DFT results

Sc10Ge4N3 (No. 139), S substitutional on N (site 1 of 2), 1 of 6 replaced; DFT-HSE06; substitutional energy: 2.66 eV
P (No. 38), neutral Cu in an interstitial position, 24-site supercell; r2SCAN+D3(BJ); calculated width of the largest electronic gap close to EF: 0.877 eV; calculated energy gap between occupied and unoccupied states: 0.000 eV; vs experimental value: undoped P (black phosphorus (orthorhombic), Cmce): band gap = 0.33 eV (4.4 K, scanning tunneling spectroscopy)
SrCaAgBi (No. 216), neutral Bi antisite on the Sr site, 32-atom host supercell, chemical potentials taken from the elemental phases; PET-OMat-S (machine-learned potential); E_form: 2.03 eV
TaRuCu2 (I4/mmm), (100) surface, 7.3 Å film; DFT-r2SCAN; calculated electronic band gap: 0.00 eV